Calculations on AlBNAs in R3m (-1.5% (101̄0) biaxial strain) with PBEsol yield an E(ε) − E(0) of 6.663 meV atom⁻¹ and a mean in-plane stress σ∥ (positive = tensile) of -5.782 GPa.

Calculations on Li6MoO6 in R-3 with PBE (remark: doubtful) yield an electron effective mass m* of 1.39 mₑ.

With PBEsol, we obtain for Ti₄Sn₂CN in P3̄m1 an atomic volume of 14.3 A^3/atom.

With rVV10, we obtain for VMnP₂S₆ in C2 (remark: doubtful) a direction-averaged hole mass mh (harmonic mean) of 2.605 mₑ.

Calculations on Fe₂PtNi in Pmmm with PBEsol yield a lattice parameter a of 2.618 Å, a unit-cell parameter b of 3.626 Å, a length of lattice vector c of 5.163 Å, a crystal density of 12.38 g cm⁻³ and an average distance from each atom to its closest neighbor of 2.490 Å.

Calculations on MnFeCo₆ in P4/mmm (+1.6% (110) biaxial strain) with PBE (remark: doubtful) yield an electronic DOS in a window of about ±0.2 eV centered on the Fermi energy of 1.188 states/eV per atom, a near-EF spin polarization of -57.27 % and a largest local magnetic moment (spin contribution) of 2.615 μB.

With LDA, we obtain for BP in R3m a stiffness matrix element C33 of 18.91 GPa, a stiffness matrix element C44 of 8.56 GPa and a Poisson's ratio (Hill) of 0.210. As measured, BP (F-43m) has a Poisson's ratio of 0.19.

With PBE, we obtain for CaCrO₄ in I4₁/amd ((001)-plane biaxial strain: +1.5%, cell clamped out of plane) an E(ε) − E(0) of 2.084 meV atom⁻¹ and a mean in-plane stress σ∥ (positive = tensile) of 1.859 GPa.

Calculations on ordered Sn₀.₁₂₅Ge₀.₁₂₅Si₀.₇₅ in Pm (-0.75% uniaxial strain parallel to [010]) with PBEsol yield an E(ε) − E(0) of 0.510 meV atom⁻¹ and a uniaxial stress (+ tensile, − compressive) of -0.969 GPa.

Calculations on wurtzite CdO (+2% (0001) biaxial strain) with r2SCAN yield an atomic volume of 16.0 A^3/atom. As measured, unstrained CdO (Fm-3m) has a volume of 12.95 Å³/atom (diffraction).

Calculations on a freestanding sheet of TiSe₂ with RPBE (remark: doubtful) yield a lowest zone-center optical phonon frequency (negative if imaginary) of 104.1 cm^-1.

Calculations on HfSiTe in P4/nmm with PBEsol yield a lowest zone-center optical phonon frequency (negative if imaginary) of 69.29 cm^-1.

With GW (G0W0@PBE), we obtain for SnGe3Se4 in Pm (-0.75% uniaxial strain along [010]) a theoretical bandgap energy of 0.81 eV.

With PBE+D3(BJ), we obtain for GeSiC2 in P-6m2 (+0.75% biaxial strain in the (0001) plane) a lowest zone-center optical phonon frequency (negative if imaginary) of 44.69 cm^-1 and an ε∞ (isotropic average) of 9.387.

With r2SCAN, we obtain for cubic perovskite KSnI₃ in Pm3̄m (at a pressure of 8 GPa) an atomic volume of 36.9 A^3/atom.

With MACE-MPA-0 (machine-learned potential), we obtain for Ti₃Ta₃Al₂C₄ in P3̄m1 (-1.6% (112̄0) biaxial strain) an E(ε) − E(0) of 8.665 meV atom⁻¹ and a mean in-plane stress σ∥ (positive = tensile) of -6.926 GPa.

Calculations on collapsed tetragonal CaFe₂As₂ (-1.6% (110) biaxial strain) with PET-OMat-S (machine-learned potential) (remark: without LO-TO splitting) yield a highest optical phonon frequency at Γ of 321 cm^-1.

With PBE, we obtain for Ba₂ZrTiO₆ in P4mm an atomic volume of 14.2 A^3/atom.

With PBE, we obtain for Al₃BP₃Sb in P3m1 (lattice fixed to that of Ga₃BP₃Sb) a theoretical bandgap energy of 0.00 eV.

Calculations on Ni₂AuSn in P4/mmm (+1.2% (001) biaxial strain) with r2SCAN yield an atomic volume of 14.5 A^3/atom.

With PBE, we obtain for SmFe₄P₁₂ in Im3̄ a lattice parameter a of 7.796 Å. Experimentally, SmFe4P12 (Im-3) has a = 7.803 Å.

With optB88-vdW, we obtain for Pb₅S₂SeTe₂ in I4mm a theoretical bandgap energy of 0.75 eV.

Calculations on hcp Co in P6₃/mmc with EAM (force field) (remark: without LO-TO splitting) yield a highest optical phonon frequency at Γ of 360 cm^-1.

With r2SCAN, we obtain for AgGaOS in P3m1 an electronic DOS in a window of about ±0.2 eV centered on the Fermi energy of 0.359 states/eV per atom.

Calculations on C15 LaAl₂ with vdW-DF-cx yield an electronic DOS in a window of about ±0.2 eV centered on the Fermi energy of 0.649 states/eV per atom.

Calculations on TaGeC₂ in P6₃mc (lattice fixed to that of TaSiC₂) with LDA (remark: doubtful) yield an electronic DOS in a window of about ±0.2 eV centered on the Fermi energy of 0.324 states/eV per atom.

With PET-OMat-S+D3(BJ) (machine-learned potential), we obtain for InGaZnO₄ in R3m (-1.6% (0001) biaxial strain) an atomic volume of 11.8 A^3/atom.

Calculations on WTiSe₄ in P6̄m2 with PBE (remark: doubtful) yield an electronic DOS in a window of about ±0.2 eV centered on the Fermi energy of 0.181 states/eV per atom.

With PET-OMat-S (machine-learned potential), we obtain for V₆O₇F₅ in Amm2 (Amm2 ordered phase, 60% dissimilar pairs) an atomic volume of 11.5 A^3/atom.

Calculations on La₂YTi₃O₉ in P3̄m1 with PBE yield a formation energy of -3.13 eV per atom.

Calculations on WS2 in P63/mmc (-2% biaxial strain in the (0001) plane) with PET-OMat-S+D3(BJ) (machine-learned potential) yield a lowest zone-center optical phonon frequency (negative if imaginary) of 22.31 cm^-1.

With PBEsol, we obtain for rhombohedral KNbO3 in R3m (+2% uniaxial strain along [11-20], other dimensions held) an electron effective mass m* of 0.62 mₑ.